Computed values

At the r2SCAN meta-GGA level, CuPt-ordered In0.5Ga0.5Sb(11-20) (6.8 Å thick film) shows a calculated band gap of 0.31 eV. Experiment gives bulk In0.5Ga0.5Sb (alloy, F-43m) a band gap of 0.34 eV.
According to HSE06 hybrid DFT, magnesium scandium hafnium oxide (MgSc6HfO12) (C2) has a calculated band gap of 5.38 eV.
According to HSE06 hybrid DFT, potassium silver antimonide (K2AgSb) (Cmcm) has a calculated band gap of 1.73 eV.
According to DFT (PBE), ordered Sc0.5Al0.5N(10-10) (R-3m) (5.3 Å thick film) has a calculated band gap of 0.75 eV.
At the PBE+D3 level, hexagonal La2O3(0001) (6.2 Å thick film) shows a calculated band gap of 3.92 eV. As measured, bulk La2O3 (P-3m1) has a band gap of 5.5 eV (optical edge).
According to HSEsol, galena (PbS) (Fm-3m) has a calculated band gap of 0.81 eV. Measurements on it find a band gap of 0.41 eV (bulk).
At the DFT (PBE) level, intermetallic TaRe2(110) (I4/mmm) (11.1 Å thick film) shows a calculated band gap of 0.00 eV.
At the BLYP level, ordered Mg0.5Zn0.5O (P3m1) shows a calculated band gap of 2.00 eV. Measurements on Mg0.5Zn0.5O (alloy, P63mc) find a band gap of 4.5 eV (film).
According to LDA (VWN), ordered Hf0.5Ti0.5SSe (P2/m) has a calculated band gap of 0.00 eV.
According to HSE06@PBE, wurtzite MgSe(10-10) (7.3 Å thick film) has a calculated band gap of 3.70 eV. As measured, bulk MgSe (zinc blende, F-43m) has a band gap of 4.05 eV (300 K).
According to DFT (PBE), B6N3SbP2 (P31m) has a calculated band gap of 0.00 eV.
At the vdW-DF-cx level, TiHfCN(11-20) (R3m) (7.8 Å thick film) shows a calculated band gap of 0.00 eV.
According to DFT (PBEsol), TaSiC2(11-20) (P3m1) (8.0 Å thick film) has a calculated band gap of 0.00 eV.
According to DFT (PBEsol), the (100) face of niobium phosphide (NbP2) (C2/m) (11.6 Å thick film) has a calculated band gap of 0.00 eV.
According to r2SCAN meta-GGA, CaCl2-type CaBr2 has a calculated band gap of 5.19 eV.
According to PBE0@PBE, Si2GeO6 (C2) has a calculated band gap of 7.47 eV.